Calculated properties

cubic WNb (Pm-3m) / DFT (PBEsol) / cell volume per atom: 16 Å³/atom
NiCuAl (P3m1) / MACE-MPA-0 (machine-learned potential) / cell volume per atom: 12 Å³/atom
3C-SiC (F-43m), -2% uniaxial strain along [001] / DFT-LDA / cell volume per atom: 10 Å³/atom [experiment: unstrained SiC (F-43m): volume 10.35 Å³/atom (diffraction)]
TiSe2 (Pbcn) / GFN1-xTB (tight binding) (remark: doubtful: it relaxed to a cell whose proportions differ from the given one's by over 8%) / cell volume per atom: 20 Å³/atom [experiment: TiSe2 (P-3m1): volume 21.80 Å³/atom (diffraction)]
zinc-blende CdTe (F-43m) / MS2 / cell volume per atom: 34 Å³/atom [experiment: volume 34.01 Å³/atom (diffraction)]
diamond-cubic Ge (Fd-3m), at 4.5 GPa / DFT (PBEsol) / cell volume per atom: 22 Å³/atom [experiment: Ge (Fd-3m) at ambient pressure: volume 22.63 Å³/atom (diffraction)]
tetragonal NbP (I41md), 12 GPa / DFT (PBE) / cell volume per atom: 15 Å³/atom
CrB-type CaSi, 4 GPa / DFT (PBE) / cell volume per atom: 22 Å³/atom [experiment: CaSi (Cmcm) at ambient pressure: volume 24.22 Å³/atom (diffraction)]
antifluorite Li2Se (Fm-3m) / DFT-LDA / cell volume per atom: 17 Å³/atom [experiment: volume 18.05 Å³/atom (diffraction)]
hexagonal diamond Si (P63/mmc), +1.5% biaxial strain in the (10-10) plane / DFT (PBEsol) / cell volume per atom: 20 Å³/atom [experiment: unstrained Si (Fd-3m): volume 20.02 Å³/atom (diffraction)]
BAl2P3 (Imm2) / PET-OMAD-S+D3(BJ) (machine-learned potential) / cell volume per atom: 17 Å³/atom
rhombohedral ZnMgSe2 (R-3m), -3.6% uniaxial deformation along [0001] / DFT (PBEsol) / cell volume per atom: 19 Å³/atom